Computed values

A substitutional Si impurity at the Ge site (site 2 of 2) in tetragonal ordered Cd0.5Zn0.5GeAs2 (I-4) (1 out of 8) was studied in BEEF-vdW, where its energy of substitution equals -0.04 eV. Within DFT (LDA), triclinic BaSiTe3 (P-1) (remark: doubtful: it includes the strain energy of another functional's geometry) is found to have a formation enthalpy of -0.67 eV/atom. Within DFT-PBEsol, a substitutional O impurity at the N site (next to 2 Nb, 1 Ti and 3 W) in orthorhombic TiNbW2N4 (Amm2) (1 out of 12) is found to have an energy of substitution of 0.05 eV. Within SG4, a substitutional As impurity at the Cu site (site 1 of 2) in kesterite Cu2ZnSnS4 (1 out of 8) is found to have a theoretical HOMO-LUMO energy gap ΔEHL of 0.150 eV. Within DFT (r2SCAN), orthorhombic Ag6ZnSn2 (Immm) is found to have a cell length a of 3.088 angstrom, a lattice parameter b of 8.033 angstrom, a lattice parameter c of 14.05 angstrom, a theoretical density of 9.055 g/cc, an average distance from each atom to its closest neighbor of 2.756 angstrom and a shortest interatomic contact of 2.729 angstrom. Within PBEsol+DMFT, a substitutional Se impurity at the P site in hexagonal Cr4GeC2P (P-6m2) (1 out of 4) is found to have a largest paramagnetic-state d-shell local moment at long times of 0.947 μB and a max. instantaneous d moment of 2.154 μB. A neutral Sb vacancy (site 3 of 3) in In4AsSb3 (Pm) (32-atom cell) was studied in BEEF-vdW, where its theoretical HOMO-LUMO energy gap ΔEHL equals 0.000 eV. cubic La2O3 (Ia-3) was studied in mBEEF (remark: doubtful: it includes the strain energy of another functional's geometry), where its formation enthalpy equals -3.80 eV/atom. Experimentally, La2O3 (hexagonal, P-3m1) has a formation enthalpy of -1794.2 kJ/mol. Within rev-vdW-DF2, neutral antisite Mg on the Rh sublattice in tetragonal MgRh2PdB (P4/mmm) (30-site supercell, all Δμ = 0 relative to the elemental phases) (remark: doubtful: it includes the strain energy of another functional's geometry) is found to have an energy of formation of -0.03 eV. Within DFT-PBEsol, a substitutional P impurity at the Sb site (4-fold site) in orthorhombic LaIrPdSb2 (Cmme) (1 out of 12) is found to have a density of states N(E) averaged over approximately EF ± 0.4 eV of 0.419 states/eV per atom. Within ωB97X, Tl4CdHgSi2Te8 (P-42m) is found to have a theoretical electronic band gap of 4.81 eV. A substitutional Mg impurity at the Ir site in trigonal IrGe4 (P3_121) (1 out of 6) was studied in PET-OMat-S (machine-learned potential), where its energy of substitution equals 2.35 eV. Within DFT-PBEsol, tetragonal Rb2TeCl2Br4 (I4/m) is found to have a formation enthalpy of -1.25 eV/atom. Within DFT (r2SCAN), the (010) face of orthorhombic PtPdSi2 (Pmc2_1) (6.0 Å thick) is found to have a density of states N(E) averaged over approximately EF ± 0.2 eV of 0.469 states/eV per atom. Within HSE06+D3, a two-dimensional crystal of monoclinic ordered HfS1.5Se0.5 (Pm) (1 monolayer) is found to have an energy of cleavage of 0.24 J/m^2. Within PBE0, a neutral Ge-on-Zn antisite in ZnGeN2 (R3m) (28-atom cell) (remark: doubtful) is found to have a theoretical maximum gap around the Fermi energy of 0.778 eV and a theoretical HOMO-LUMO energy gap ΔEHL of 0.778 eV. Measurements on undoped ZnGeN2 (Pna21) find a band gap of 3.2 eV (powder, diffuse reflectance at room temperature).